Computed values

monoclinic Li2CO3, (001) biaxial strain, ε = +0.8%; DFT (PBEsol); volume: 9.7 Å³ per atom [experiment: unstrained Li2CO3 (C2/c): volume 9.74 Å³/atom (diffraction)]
TiN, at 6 gigapascals; GFN1-xTB (tight binding); volume: 9.0 Å³ per atom [experiment: TiN (Fm-3m) at ambient pressure: volume 9.51 Å³/atom (diffraction)]
InGa2P3 (Imm2); DFT (PBEsol) (remark: doubtful); mean electronic relative permittivity: 10.95; long-wavelength refractive index (mean over directions): 3.309
monoclinic In7AlSb7As (#6); DFT (r2SCAN); density: 5.430 g/cm³; mean distance to the nearest neighbour: 2.750 Å; lattice constant a: 7.895 Å; lattice constant b: 4.573 Å; lattice constant c: 15.13 Å; β of the conventional cell: 100.1 °
orthorhombic Sr4In2PN (#38), uniaxial strain ∥ [100]: +2%; DFT (r2SCAN) (remark: doubtful: the average over energy may be far from the value at the Fermi level itself, and can even change the other way); density of states within about 0.2 eV of the Fermi level: 0.468 states/eV per atom
tetragonal ordered In0.2Ga0.8N (#82); DFT (PBEsol); bulk modulus: 175 GPa
Ta3Nb3CN2 (P3m1), -2.25% biaxial strain in the (0001) plane; DFT (PBEsol); volume: 13.1 Å³ per atom
tetragonal ordered PbS0.5Se0.5 (#123), uniaxial strain ∥ [001]: -1%; DFT (PBEsol) (remark: without LO-TO splitting); top optical phonon: 113 cm⁻¹
orthorhombic TaNbMo2P4 (#44); DFT (PBE); longest distance from Mo to its first shell of neighbours: 2.472 Å
orthorhombic MnTe (#63), uniaxial strain ∥ [010]: -2.4%; DFT (PBE); net moment: 0.00 μB per atom
orthorhombic GeSi2 (#44); AM05 (remark: without LO-TO splitting); top optical phonon: 478 cm⁻¹
trigonal BeCl2 (#164), uniaxial strain ∥ [1-100]: +0.8%; GW (G0W0@PBE); theoretical band gap: 8.04 eV
monoclinic ordered Ga0.8Al0.2As (#8), uniaxial strain ∥ [010]: +2%; PW91; mean electron mass: 0.02 electron masses
trigonal Hf2ZrMoN4 (#156); r2SCAN+rVV10; density of states within about 0.2 eV of the Fermi level: 0.371 states/eV per atom
Ge2Ga2Te5 (P-3m1), at 2 GPa; rVV10; volume: 27.2 Å³ per atom
hexagonal WReTe4 (#187), at 1 gigapascals; rVV10; volume: 26.2 Å³ per atom